Calculations on LiCa3OsO6 in R-3c with DFT-r2SCAN yield a spin moment per Os atom of 1.31 μ_B. In the lab, it shows an ordered moment of 2.2 μB (for Os, neutron powder diffraction).
Calculations on OsO2 in P42/mnm with DFT-r2SCAN yield a spin moment per Os atom of 0.45 μ_B.
Calculations on C14 LaOs₂ with optB88-vdW yield a spin moment per Os atom of 0.00 μ_B.
Calculations on CsOs2O6 in Fd-3m with r2SCAN+rVV10 yield a spin moment per Os atom of 0.64 μ_B.